Ca4AsCl5 [Cmmm] was studied in r2SCAN+rVV10, where its average volume per atom equals 27.2 A^3/atom.
Within LDA, AlRh5V6O24 [C2/m] is found to have an average volume per atom of 11.4 A^3/atom.
Within r²SCAN, ThCoC2 [Amm2] is found to have an average volume per atom of 13.1 A^3/atom.
Within r²SCAN, BaZnO2 [Pnma] is found to have an average volume per atom of 15.8 A^3/atom. Measurements on BaZnO2 (P3121) find a volume of 17.00 Å³/atom (diffraction).
Within r2SCAN+rVV10, AlHF2 [C2] is found to have an average volume per atom of 9.9 A^3/atom.
Within r²SCAN, Np2NiB2N2 [P-4m2] is found to have an average volume per atom of 13.1 A^3/atom.
Ca2MgTeO6 [R-3] was studied in r²SCAN, where its average volume per atom equals 11.7 A^3/atom.
Within r²SCAN, BaNiSi [Pnma] is found to have an average volume per atom of 25.6 A^3/atom.
Within HSE06+D3, PbAs2O6 [P-31m] is found to have an average volume per atom of 12.4 A^3/atom.
Rb2Al2As2O7 [R-3m] was studied in r²SCAN, where its average volume per atom equals 17.6 A^3/atom.
BaSr2TiO5 [P4/mmm] was studied in PBEsol, where its average volume per atom equals 15.1 A^3/atom.
LaRhGe [P4/nmm] was studied in r²SCAN, where its average volume per atom equals 22.0 A^3/atom.
LaEu2O4Br [R-3m] was studied in r²SCAN, where its average volume per atom equals 18.2 A^3/atom.
InSnF3 [P4/nmm] was studied in optB86b-vdW, where its average volume per atom equals 19.4 A^3/atom.
Within r²SCAN, PrZn3P3 [P63/mmc] is found to have an average volume per atom of 20.2 A^3/atom. Experimentally, it has a volume of 20.11 Å³/atom (diffraction).
LaPt2Ge [Cmcm] was studied in r²SCAN, where its average volume per atom equals 20.7 A^3/atom.
Within r²SCAN, GdNiGe3 [Cmmm] is found to have an average volume per atom of 18.1 A^3/atom.
Within PBE, SrRh2Ge2 [I4/mmm] is found to have an average volume per atom of 19.4 A^3/atom.
Within r²SCAN, Mg2Zr [P4/nmm] is found to have an average volume per atom of 22.6 A^3/atom.
Within r²SCAN, alpha-quartz GeO2 is found to have an average volume per atom of 13.6 A^3/atom. As measured, it has a volume of 13.53 Å³/atom (diffraction).
Ag3TaS4 [P-43m] was studied in r2SCAN+rVV10, where its average volume per atom equals 27.2 A^3/atom.
Within r2SCAN+rVV10, Cd2(PO4)(OH) [Cc] is found to have an average volume per atom of 12.0 A^3/atom.
Within r²SCAN, Gd5Ni2 [C2/c] is found to have an average volume per atom of 26.2 A^3/atom.
heazlewoodite (Ni3S2) was studied in PBE, where its average volume per atom equals 13.5 A^3/atom. In experiments on it, the volume is 13.50 Å³/atom (diffraction).